DFT results

We ran PET-OMat-S (machine-learned potential) on MoWPbSrO8 (I-4) and found that its volume is 15 Å³/atom.
We ran r2SCAN-L on Cr3Si (Fm-3m) (-0.8% uniaxial strain along [001]) (remark: doubtful) and found that its volume is 12 Å³/atom. Measurements on unstrained Cr3Si (Pm-3n) find a volume of 11.81 Å³/atom (diffraction).
We ran hybrid DFT (HSE06) on AlRu3Ti2 (P4/mmm) (+3.6% biaxial strain in the (001) plane) and found that its volume is 15 Å³/atom.
We ran SevenNet-l3i5 (machine-learned potential) on ZnHgMg4Te6 (P3m1) and found that its volume is 34 Å³/atom.
We ran HSE12 on Pd3Zn (Pm-3m) (+0.75% biaxial strain in the (001) plane) and found that its volume is 15 Å³/atom.
We ran r2SCAN+rVV10 on Cd2Si2P3Sb (C2) and found that its volume is 23 Å³/atom.
When Zn2HgGe3As6 (C2) is calculated with DFT (r2SCAN), the volume is 23 Å³/atom.
When Al3PtWTi (Amm2) (-1% uniaxial strain along [010]) is calculated with r2SCAN+SOC, the volume is 15 Å³/atom.
We ran DFT (PBEsol) on theta-Al2O3 (C2/m) (at 6 GPa) and found that its volume is 9 Å³/atom. As measured, Al2O3 (C2/m) at ambient pressure has a volume of 9.37 Å³/atom (diffraction).
We ran DFT (r2SCAN) on Mo2TiZrN4 (Pmmm) and found that its volume is 10 Å³/atom.
We ran DFT (PBEsol) on Ga2TiMg (P4/mmm) (+0.8% uniaxial strain along [001]) and found that its volume is 16 Å³/atom.
When ReO3 (P6_322) is calculated with DFT (PBEsol), the volume is 11 Å³/atom. Measurements on ReO3 (Pm-3m) find a volume of 13.02 Å³/atom (diffraction).
We ran PBEsol+D3 on SnSTe (I2_12_12_1) (-3% uniaxial strain along [100]) (remark: doubtful: it relaxed to a cell whose proportions differ from the given one's by over 8%) and found that its volume is 31 Å³/atom.
We ran r2SCANh on AlGa2PTe3 (Cm) and found that its volume is 28 Å³/atom.
When PbSn2Si (P3m1) is calculated with BEEF-vdW, the volume is 35 Å³/atom.
When HgMg3S2Te2 (R3m) is calculated with vdW-DF3-opt2, the volume is 28 Å³/atom.
When Rb2LiYCl6 (Fm-3m) is calculated with DFT (LDA), the volume is 25 Å³/atom.
When GeTiO4 (Cc) (+1% biaxial strain in the (100) plane) is calculated with HSE12, the volume is 22 Å³/atom.
We ran r2SCAN+SOC on CdZn3Be2Se4Te2 (P1) and found that its volume is 23 Å³/atom.
When Zn3S2Se (P3m1) (-1.5% biaxial strain in the (0001) plane) is calculated with PET-OMAD-S+D3(BJ) (machine-learned potential), the volume is 19 Å³/atom.
We ran OFR2 on Sn2Si5C (Cmm2) and found that its volume is 20 Å³/atom.
When IrCs2ClBr5 (I4mm) is calculated with HSE12s, the volume is 35 Å³/atom.
When hcp Cd (-2.25% uniaxial strain along [11-20]) is calculated with rSCAN, the volume is 22 Å³/atom. Experimentally, unstrained Cd (P63/mmc) has a volume of 21.59 Å³/atom (diffraction).
When LaIr2B2N (I4/mmm) (-0.8% uniaxial strain along [001]) is calculated with r2SCAN+rVV10+SOC, the volume is 13 Å³/atom.